We ran HSE06@PBE on Bi$_4$SnTe$_7$ in P$\bar{3}$m1, #164 (+2.4% biaxial strain in the (0001) plane) (remark: doubtful: the step to a band edge, which was taken from another method's bands, may not hold here) and found that its calculated E$_g$ is 0.40 eV.
When Cu$_7$Ag$_2$NiPt$_2$ in Pmm2, #25 (+2% biaxial strain in the (001) plane, other dimensions held) is calculated with DFT-LDA (remark: doubtful), the E$_{strained}$ − E$_{unstrained}$ is 12.09 meV per atom.
When cubic strontium stannate is calculated with GGA-PBEsol, the E$_{form}$ is -2.28 eV per atom.
We ran GGA-PBEsol on SnSi$_5$ in C2/m, #12 (remark: doubtful: the gap is so narrow that the bands may be inverted) and found that its electron effective mass m* is 0.27 m₀.
We ran r²SCAN on VNbO$_5$ in Pmn2$_1$, #31 (-3% uniaxial strain along [010]) and found that its atomic volume is 12.8 A^3/atom.
We ran GGA-PBE on NbV in Cmmm (+1.5% shear strain between [100] and [001]) and found that its lowest Γ-point phonon frequency excluding acoustic modes (imaginary reported as negative) is 141.5 cm⁻¹.
When LiZn$_4$PBi$_2$ in P4/mmm, #123 (at 4.5 GPa) is calculated with GGA-PBEsol (remark: doubtful), the density of states N(E) averaged over approximately E$_F$ ± 0.2 eV is 0.144 states/eV per atom.
We ran GFN1-xTB (tight binding) on WMoS2Se2 in P3m1 (+2% biaxial strain in the (0001) plane) and found that its E$_{strained}$ − E$_{unstrained}$ is 8.497 meV per atom and its mean in-plane normal stress in the tension-positive convention is 3.598 GPa.
We ran GGA-PBEsol on VHfN$_2$ in P$\bar{6}$m2, #187 and found that its E$_{form}$ is -1.37 eV per atom.
When gallium nitride in P$\bar{6}$m2, #187 is calculated with GGA-PBE, the atomic volume is 10.3 A^3/atom. Experimentally, GaN (P63mc) has a volume of 11.52 Å³/atom (diffraction).
We ran r²SCAN on stannite-type CZTSe (+1.2% biaxial strain in the (001) plane) and found that its E$_{strained}$ − E$_{unstrained}$ is 1.446 meV per atom and its mean in-plane normal stress in the tension-positive convention is 0.855 GPa.
We ran DFT-LDA on NbTaO$_2$S$_2$ in Cm, #8 and found that its density of states N(E) averaged over approximately E$_F$ ± 0.2 eV is 0.440 states/eV per atom.
When Bi3SbSeTe5 in Cm is calculated with HSE06@PBE, the calculated minimum direct energy gap is 0.832 eV.
We ran GGA-PBEsol on ZnMg$_3$O$_4$ in Pm$\bar{3}$m, #221 and found that its calculated minimum direct energy gap is 3.356 eV.
We ran GGA-PBE on Nb$_4$TaN$_5$ in Cm, #8 (-3% uniaxial strain along [001]) and found that its density of states N(E) averaged over approximately E$_F$ ± 0.2 eV is 0.111 states/eV per atom.
We ran GGA-PBEsol on MoWO$_6$ in P2$_1$, #4 (+1% uniaxial strain along [100]) (remark: doubtful) and found that its electron effective mass m* is 0.44 m₀.
We ran TPSS on a sheet of PbO and found that its valence band maximum below the vacuum level is 4.53 eV.
We ran GGA-PBEsol on scandium tantalate in P$\bar{1}$, #2 and found that its E$_{form}$ is -3.29 eV per atom.
When CaGe in Cmcm, #63 (on the lattice of CaSi) is calculated with GGA-PBEsol, the average distance from each atom to its closest neighbor is 2.781 Å and the mean Ge-site bond distance (CN = 2) is 2.532 Å.
We ran GGA-PBEsol on CoPt2Ni9 in P4/mmm and found that its atomic volume is 11.2 A^3/atom.
When SnGe$_2$S$_3$ in Cm, #8 is calculated with GGA-PBE, the hole conductivity effective mass (directional harmonic mean) is 0.482 m₀.
We ran PBE+D3(BJ) on Mo3TaS8 in P-6m2 and found that its mass density is 5.694 g/cm³, its average distance from each atom to its closest neighbor is 2.417 Å, its lattice constant a is 3.189 Å, its c lattice constant is 24.02 Å and its mean Ta-site bond distance (CN = 6) is 2.444 Å.
When α-bismuth monoiodide is calculated with r²SCAN+D3(BJ), the atomic volume is 40.7 A^3/atom. Measurements on it find a volume of 39.31 Å³/atom (diffraction).
When Al$_3$InP$_2$As$_2$ in R3m, #160 (-2.25% biaxial strain in the (0001) plane, other dimensions held) is calculated with GGA-PBEsol, the electron effective mass m* is 0.32 m₀.